- Rb3AsO4 (P63): SevenNet-0 (machine-learned potential) bulk modulus B 8 GPa
- CeCoGe3 (I4mm), -0.5% uniaxial strain along [100]: HSE06 hybrid DFT cell volume per atom 17.4 Å³/atom; vs experiment: unstrained CeCoGe3 (I4mm): volume = 18.34 Å³/atom (diffraction)
- CaGa2As2O7 (R32): DFT (PBEsol) conduction-band effective mass 1.58 m_e
- La6N2Se3S (C2): DFT (PBEsol) (remark: without LO-TO splitting) highest optical phonon frequency at Γ 285 cm⁻¹